Calculated properties

Calculations on InMn2CuTe4 (#121) with PBEsol+U yield a calculated VBM–CBM gap of 1.12 eV. With HSE12, we obtain for PtP (#166) (-4.5% biaxial strain in the (0001) plane) a calculated VBM–CBM gap of 0.00 eV. With DFT-HSE06, we obtain for Pd2CuIn (P4/mmm) (+1% biaxial strain in the (110) plane) a calculated VBM–CBM gap of 0.00 eV. With HSE06@PBE, we obtain for Mg3Cd2Zn3O8 (Cm) (at 3 GPa) a calculated VBM–CBM gap of 2.07 eV. With B3PW91, we obtain for BiRhSe (#198) (at 6 GPa) a calculated VBM–CBM gap of 1.44 eV. With DFT-HSE06, we obtain for SnC2N2S2 (#2) a calculated VBM–CBM gap of 3.15 eV. Experimentally, it has an optical gap of 3.37 eV (powder, diffuse reflectance). With vdW-DF, we obtain for C6H16O14 (#2) (at 2 GPa) a calculated VBM–CBM gap of 5.54 eV. With r2SCAN+SOC, we obtain for Mo5W3 (#44) (on the lattice of Nb3Mo5) a calculated VBM–CBM gap of 0.00 eV.